According to PBEsol, beta-HGaO<sub>2</sub> has a volume per atom of 7.8 Å^3/atom. When HGaO2 (Pnma) is measured, the volume is 8.22 Å³/atom (293 K, diffraction). At the GFN1-xTB (tight binding) level, trigonal TiS<sub>2</sub> (P-3m1) (remark: doubtful: it relaxed to a cell whose proportions differ from the given one's by over 8%) shows a volume per atom of 17.3 Å^3/atom. Experimentally, it has a volume of 18.96 Å³/atom (diffraction). According to PBEsol, HfNbTi2O8 (Pmmm) (-2.4% biaxial strain in the (001) plane) has a volume per atom of 10.8 Å^3/atom. At the MACE-MPA-0 (machine-learned potential) level, cubic Cs<sub>2</sub>ScTlCl<sub>6</sub> (Fm-3m) (biaxial ε<sub>∥</sub> = +1.6%, (001) plane) shows a volume per atom of 36.4 Å^3/atom. According to PET-MAD-S 1.6 (machine-learned potential), monoclinic W<sub>3</sub>Mo<sub>5</sub>N<sub>8</sub> (Cm) has a volume per atom of 10.1 Å^3/atom. At the LDA level, tetragonal Sr<sub>6</sub>PbSnO<sub>2</sub> (P4/mmm) (uniaxial strain ε = +1% along [100]) shows a volume per atom of 25.8 Å^3/atom. At the CHGNet 0.3.0 (machine-learned potential) level, wurtzite InN (P63mc) shows a volume per atom of 16.1 Å^3/atom. Measurements on it find a volume of 15.39 Å³/atom (diffraction). According to PBEsol, Mg3Zn5S4Se4 (Pm) (+0.75% uniaxial strain along [010]) has a volume per atom of 22.1 Å^3/atom. At the SevenNet-0 (machine-learned potential) level, Ba4ScSbTa2O12 (P4/mmm) (-2% uniaxial strain along [110]) shows a volume per atom of 14.9 Å^3/atom. According to PBE, orthorhombic Ta<sub>3</sub>NbC<sub>4</sub> (Cmmm) (uniaxial strain ε = -2% along [010]) has a volume per atom of 11.1 Å^3/atom. According to PBE, orthorhombic Fe<sub>2</sub>PtNi<sub>5</sub> (Pmmm) (biaxial ε<sub>∥</sub> = -1%, (001) plane) has a volume per atom of 11.7 Å^3/atom. At the optB88-vdW level, orthorhombic LuAlHfO<sub>5</sub> (Amm2) (under an applied pressure of 4 GPa) shows a volume per atom of 13.0 Å^3/atom. According to PET-OMat-S (machine-learned potential), orthorhombic Al<sub>4</sub>AsSb<sub>3</sub> (Cmmm) has a volume per atom of 21.4 Å^3/atom. At the SevenNet-l3i5 (machine-learned potential) level, Ga5BAs6 (P3m1) (+1.5% biaxial strain in the (10-10) plane) shows a volume per atom of 22.4 Å^3/atom. According to GFN1-xTB (tight binding), SnSiGe2 (P3m1) has a volume per atom of 25.7 Å^3/atom. At the SevenNet-0 (machine-learned potential) level, MnCu2 (Pnma) (remark: doubtful: it relaxed to a cell whose proportions differ from the given one's by over 8%) shows a volume per atom of 12.7 Å^3/atom. At the r2SCAN+D3(BJ) level, Al3B5N8 (P3m1) shows a volume per atom of 10.1 Å^3/atom. According to vdW-DF-C09, PbBiSbTe4 (I-4m2) (at 4 GPa) has a volume per atom of 32.5 Å^3/atom. At the PBEsol level, TaAs (I41md) (+1.6% biaxial strain in the (001) plane) shows a volume per atom of 17.4 Å^3/atom. According to PET-MAD-S 1.6+D3(BJ) (machine-learned potential), tetragonal CdTeMoO<sub>6</sub> (P-42<sub>1</sub>m) (biaxial ε<sub>∥</sub> = +2%, (001) plane) has a volume per atom of 14.2 Å^3/atom. Experiment gives unstrained CdTeMoO6 (P-421m) a volume of 14.05 Å³/atom (diffraction). According to PBEsol, rhombohedral CsLiBi<sub>2</sub>O<sub>6</sub> (R32) has a volume per atom of 14.6 Å^3/atom. According to PBE+U, triclinic Mn<sub>3</sub>FeCu<sub>3</sub>O<sub>8</sub> (P-1) has a volume per atom of 11.3 Å^3/atom. At the PBE level, K6BiAs (P4/mmm) shows a volume per atom of 38.0 Å^3/atom. At the PBEsol level, orthorhombic NbTi<sub>3</sub>Si<sub>4</sub> (Pmmm) shows a volume per atom of 14.5 Å^3/atom. According to PBE, orthorhombic NbWSi<sub>4</sub> (Amm2) (biaxial ε<sub>∥</sub> = +0.75%, (010) plane) has a volume per atom of 14.6 Å^3/atom. At the PBE level, fluorite-type CoSi<sub>2</sub> (Fm-3m) (uniaxial strain ε = +1% along [111]) shows a volume per atom of 12.9 Å^3/atom. When unstrained CoSi2 (Fm-3m) is measured, the volume is 12.87 Å³/atom (diffraction). At the PBEsol level, rhombohedral BaRu<sub>3</sub>O<sub>6</sub> (R3m) (remark: doubtful: the cell's symmetry or starting geometry may have kept it from a lower structure) shows a volume per atom of 17.1 Å^3/atom. At the PBEsol level, rhombohedral Li<sub>2</sub>CoMn<sub>3</sub>O<sub>8</sub> (R3m) shows a volume per atom of 9.4 Å^3/atom. According to PBE, monoclinic Fe<sub>2</sub>MnNi (P2/m) (remark: not the ground state) has a volume per atom of 10.9 Å^3/atom. At the PBEsol level, GeSb2SeTe3 (R3m) shows a volume per atom of 27.7 Å^3/atom. According to PBE, hexagonal TiCoGe (P-62m) (biaxial ε<sub>∥</sub> = +2.4%, (11-20) plane) has a volume per atom of 14.1 Å^3/atom. According to SevenNet-0 (machine-learned potential), cubic LiBaF<sub>3</sub> (Pm-3m) has a volume per atom of 13.4 Å^3/atom.